With r2SCAN, we obtain for Gd25Mo3O48 [R-3] a K0 of 147 GPa.
With r²SCAN+U, we obtain for Mg₃Mn₂O₆ [C2/m] a K0 of 125 GPa.
Calculations on Y₂Hf₂N₃F₂ [R3̄m] with r2SCAN yield a K0 of 91 GPa.
With r2SCAN, we obtain for Co₂ZrIn [Fm3̄m] a K0 of 136 GPa.
With r2SCAN, we obtain for V₁₃O₁₄ [P1̄] a K0 of 185 GPa.
With r2SCAN, we obtain for Co₂Pt₉ [I4/mmm] a K0 of 253 GPa.
With r²SCAN+rVV10, we obtain for GeS (germanium(II) sulfide) [P3m1] a K0 of 27 GPa. Measurements on GeS (alpha-SnS type, Pnma) find a bulk modulus of 40.7 GPa.
Calculations on MgWO₄ (magnesium tungsten oxide) [C2] with PBEsol yield a K0 of 104 GPa. When MgWO4 (P2/c) is measured, the bulk modulus is 144 GPa (single crystal, high-pressure single-crystal diffraction of Macavei and Schulz).
With r2SCAN, we obtain for RbW2O6 [Pmma] a K0 of 155 GPa.
With r²SCAN+rVV10, we obtain for RbSrAuTe [P4/mmm] a K0 of 25 GPa.
Calculations on Ti₃SnO₈ [P2] with r²SCAN+rVV10 yield a K0 of 222 GPa.
Calculations on Be2NiAl2GeO8 [P21/m] with r²SCAN+U yield a K0 of 221 GPa.
Calculations on Sc₃GaB₄ [P6̄m2] with r2SCAN yield a K0 of 142 GPa.
With r2SCAN, we obtain for Na₅ErMo₄O₁₆ [I4₁/a] a K0 of 57 GPa.
With r²SCAN+rVV10, we obtain for Nb₃Sb₂Te₅ [Pn3̄m] a K0 of 102 GPa.
With r2SCAN, we obtain for Mg₅PdCd₄Si₁₀P₂₀ [I4̄] a K0 of 81 GPa.